crystal; space group; system; functional; result; experiment
I2OSr2; Ibam, no. 72; -; PBE; "lattice constant a 7.746 Å; lattice constant b 13.04 Å; lattice constant c 6.543 Å; density 4.473 g/cm³; mean distance to the nearest neighbour 2.804 Å; shortest distance from Sr to its first shell of neighbours 2.396 Å"; a = 7.452, b = 12.983, c = 6.492 Å (re-indexing of a published X-ray powder pattern, on the paper's own axes)
Cd3SeTe2; Imm2, no. 44; +1.5% (010) biaxial strain; r2SCAN; "lattice constant a 4.613 Å; lattice constant b 13.44 Å; lattice constant c 6.496 Å; density 5.537 g/cm³; mean distance to the nearest neighbour 2.738 Å; shortest distance from Se to its first shell of neighbours 2.673 Å"; -
GeO8Si3; Cmmm, no. 65; -1.5% strain applied along the [010] axis; PBE; "lattice constant a 6.036 Å; lattice constant b 6.007 Å; lattice constant c 5.524 Å; density 4.724 g/cm³; mean distance to the nearest neighbour 1.793 Å; shortest distance from Si to its first shell of neighbours 1.779 Å"; -
Cu3SbP2Cl2; Fmm2; -; PBE; "lattice constant a 6.460 Å; lattice constant b 8.544 Å; lattice constant c 12.05 Å; density 4.446 g/cm³; mean distance to the nearest neighbour 2.327 Å"; -